Calculated properties

Within PET-MAD-S 1.6+D3(BJ) (machine-learned potential), CdZn2O3 (space group I-4m2) (-0.75% biaxial strain in the (001) plane) is found to have a lowest optical-branch frequency at the BZ center (negative for an imaginary mode) of 76.22 cm⁻¹.
Within WC, Ni is found to have a bulk elastic modulus of 211 GPa. Experiment gives it a bulk modulus of 177 GPa (polycrystal, 293 K, soft).
Within PET-OMat-S (machine-learned potential), TiSn3S4Te4 (space group R3m) is found to have a lowest optical-branch frequency at the BZ center (negative for an imaginary mode) of 39.45 cm⁻¹.
CoCO3 (space group R-3c) was studied in PBEsol, where its ρ equals 4.393 g/cm³, its mean nearest-neighbor separation equals 1.450 Å, its lattice parameter along the a axis equals 4.621 Å, its c lattice constant equals 14.59 Å and its mean Co-site bond distance (CN = 6) equals 2.071 Å. Measurements on it find a density of 4.2159 g/cm³ (cobalticalcite, X-ray) and a = 4.662, c = 14.963 Å (diffraction).
Within PBEsol, CdCoO2 (space group Pmc21) is found to have an atomic volume of 13.6 A^3/atom.
Within LDA, CuO (space group P42/mmc) is found to have a density of states N(E) averaged over approximately EF ± 0.2 eV of 0.529 states/eV per atom and a mean carrier speed at the Fermi energy of 3.141 10⁵ m/s.
Hg3Ni3B4O12 (space group R3) was studied in r2SCAN, where its largest on-site spin moment equals 1.700 Bohr magnetons.
Within PET-MAD-S 1.6 (machine-learned potential), In4BAl3N8 (space group Cm) is found to have a lowest optical-branch frequency at the BZ center (negative for an imaginary mode) of -404.5 cm⁻¹.
Within PBEsol, MgCdWGeO6 (space group R3) is found to have an atomic volume of 12.3 A^3/atom.
Within PBEsol, the lanthanum iron scandium oxide LaFeSc2O6 (space group I-42m) (remark: not the ground state) is found to have a magnetic moment of 0.50 μB/atom.
Within HSE06@PBE, CsRbGa2BrCl5 (space group Imm2) is found to have a calculated minimum vertical band gap of 2.667 eV.
Within PBE, the barium manganese nickel oxide Ba2MnNiO6 (space group P4/mmm) is found to have an E_f of -1.77 eV/atom.
WSeS (space group P-3m1) was studied in rev-vdW-DF2, where its calculated energy gap equals 0.85 eV. Experimentally, WSeS (P3m1) has an optical gap of 1.84 eV (film, 1 layer, photoluminescence band centre).
Within HSE06@PBE, the barium strontium zirconium oxide BaSrZr2O6 (space group P4/mmm) is found to have a calculated minimum vertical band gap of 5.402 eV.
Within LDA, MnFe2Pt4Ni5 (space group Pmm2) is found to have a calculated energy gap of 0.00 eV.
Sc2AlN3 (space group P-3m1) was studied in PBE, where its atomic volume equals 10.5 A^3/atom.
the lead selenide PbSe (space group P63/mmc) was studied in PBE (remark: without LO-TO splitting), where its highest-frequency Γ mode without LO–TO splitting equals 118 cm⁻¹.
Within r2SCAN, eta-AuSn4 (space group Ccce) (+1% (001) biaxial strain, out-of-plane dimension fixed) is found to have a density of states N(E) averaged over approximately EF ± 0.2 eV of 0.419 states/eV per atom, an E_strained − E_unstrained of 2.263 meV atom⁻¹ and an average in-plane stress (σxx + σyy)/2 (tensile > 0) of 1.303 GPa.
Within PBEsol, the yttrium aluminum nitride YAlN2 (space group R-3m) is found to have an E_f of -1.40 eV/atom.
Within TPSS, Ag (under an applied pressure of 2 GPa) is found to have an atomic volume of 16.8 A^3/atom. In experiments on Ag (Fm-3m) at ambient pressure, the volume is 17.05 Å³/atom (293 K, diffraction).
Within PBEsol, NaMoO3 (space group R-3c) (started as R3c) is found to have an atomic volume of 11.4 A^3/atom.
ordered Ta0.5Nb0.5Ru (space group P4/mmm) (ε_biax = +3% in the (100) plane) was studied in LDA, where its density of states N(E) averaged over approximately EF ± 0.2 eV equals 0.903 states/eV per atom.
Within CHGNet 0.3.0 (machine-learned potential), KRbCo2O3 (space group R-3m) (remark: not the ground state) is found to have an atomic volume of 25.8 A^3/atom.
HfZrS2Se2 (space group P3m1) (-1.2% biaxial strain in the (0001) plane) was studied in LDA, where its E_strained − E_unstrained equals 3.356 meV atom⁻¹ and its average in-plane stress (σxx + σyy)/2 (tensile > 0) equals -2.058 GPa.